DFT results

Compound & Space group & Functional & Result & measured \\
\hline
tetragonal RbPb$_{2}$Br$_{5}$ & I4/mcm, no. 140 & HSEsol & computed minimum direct band gap 3.98 eV & optical gap = 3.51 eV (tetragonal layered, powder, optical absorption spectroscopy) \\
trirutile cobalt tantalate & - & revPBE & spin moment of cobalt 2.51 Bohr magnetons & - \\
cubic YbP (ytterbium monophosphide) & Fm-3m, no. 225 & GGA-PBE & ΔE$_{f}$ -1.2 eV atom⁻¹ & - \\
skutterudite iridium triarsenide & - & DFT-LDA & ΔE$_{f}$ -0.4 eV atom⁻¹ & - \\